CsBr2F in P4/mmm, No. 123
functional: WC
remark: without LO-TO splitting
top optical phonon: 271 cm-1

Heusler Ni2MnGe in Fm-3m
functional: CHGNet 0.3.0 (machine-learned potential)
remark: without LO-TO splitting
top optical phonon: 96 cm-1

SrLaGaO4 (strontium lanthanum gallium oxide) in I4mm, No. 107
functional: PBEsol
remark: without LO-TO splitting
top optical phonon: 649 cm-1
measured: SrLaGaO4 (alloy, I4/mmm): highest zone-centre phonon 663.2 cm⁻¹ (300 K, infrared reflectance fit)

LiBiI4 (lithium bismuth iodide) in C2/m, No. 12
functional: PBE+D3(BJ)
remark: without LO-TO splitting
top optical phonon: 223 cm-1

WMoSe4 (tungsten molybdenum selenide) in P-6m2, No. 187, +4.5% biaxial strain in the (0001) plane
functional: GFN1-xTB (tight binding)
remark: without LO-TO splitting
top optical phonon: 285 cm-1

IrPtAl2 intermetallic in P4/mmm, No. 123, +3% biaxial strain in the (001) plane
functional: PBE
remark: without LO-TO splitting
top optical phonon: 374 cm-1

SiC in R-3m, No. 166
functional: GFN1-xTB (tight binding)
remark: without LO-TO splitting
top optical phonon: 835 cm-1
measured: SiC (3-layer polytype, F-43m): highest zone-centre phonon 795 cm⁻¹ (Raman)

InS (indium sulfide) in I4/mcm, No. 140
functional: PET-OMAD-S (machine-learned potential)
remark: without LO-TO splitting
top optical phonon: 330 cm-1
measured: InS (Pnnm): highest zone-centre phonon 317.6 cm⁻¹ (single crystal, 300 K, Raman scattering)

Cd4SeTe3 in P3m1, No. 156, +1% biaxial strain in the (0001) plane
functional: bond-order (force field)
remark: without LO-TO splitting
top optical phonon: 206 cm-1

CuGeAs in F-43m, No. 216
functional: MACE-MPA-0 (machine-learned potential)
remark: without LO-TO splitting
top optical phonon: 124 cm-1

Ag2MgGeS4 in I-4, No. 82
functional: PET-MAD-S 1.6 (machine-learned potential)
remark: without LO-TO splitting
top optical phonon: 362 cm-1

MgAg2 intermetallic in Cmcm, No. 63
functional: MACE-MPA-0 (machine-learned potential)
remark: without LO-TO splitting
top optical phonon: 222 cm-1

AsAlN2 in P3m1
functional: PBEsol
remark: without LO-TO splitting
top optical phonon: 846 cm-1

GeSi3O8 in C2/m, No. 12, -2.4% biaxial strain in the (001) plane
functional: PBE
remark: without LO-TO splitting
top optical phonon: 896 cm-1

Hf2SnGeO8 in Immm, No. 71
functional: r2SCAN
remark: without LO-TO splitting
top optical phonon: 802 cm-1

CoNiSi2 (cobalt nickel silicide) in P4/mmm, No. 123, -3.6% biaxial strain in the (100) plane, other dimensions held
functional: PBEsol
remark: without LO-TO splitting
top optical phonon: 454 cm-1